Calculated properties

perovskite VHoO3 by r2SCAN+U => average volume per atom 11.1 A^3/atom [observed: volume 11.35 Å³/atom (diffraction)]
Sc8Sb4S3 (R-3m, #166) by r2SCAN meta-GGA => average volume per atom 22.6 A^3/atom